Benchmark for LiCaAlF6 (P-31c)

Band gap. Measurements give 12.65 eV (Li2ZrF6 type). Calculations give 7.30 eV with LDA, 7.64 eV with BLYP, 8.81 eV with r2SCAN, 10.20 eV with HSEsol, 7.46 eV with vdW-DF2, 10.12 eV with B3LYP, 8.80 eV with r2SCAN+rVV10, 10.89 eV with PBE0, 7.77 eV with PBEsol, 7.46 eV with rVV10, 8.59 eV with LAK, 10.22 eV with HSE06, 7.65 eV with PBE and 7.87 eV with AM05.

Volume. Experiment gives 11.63 Å³/atom (diffraction), 11.57 Å³/atom (diffraction) and 11.63 Å³/atom (diffraction). Calculations give 11.45 Å³/atom with PET-MAD-S 1.6+D3(BJ) (machine-learned potential), 11.79 Å³/atom with rVV10, 11.79 Å³/atom with PBE+D3, 11.55 Å³/atom with r2SCAN, 12.1 Å³/atom with PBE, 10.95 Å³/atom with LDA, 11.4 Å³/atom with r2SCAN+rVV10, 11.6 Å³/atom with PBEsol, 12.31 Å³/atom with BEEF-vdW, 11.79 Å³/atom with vdW-DF-cx, 12.48 Å³/atom with vdW-DF, 11.73 Å³/atom with HSE06, 11.73 Å³/atom with PBE0 and 12.07 Å³/atom with PET-OMat-S (machine-learned potential).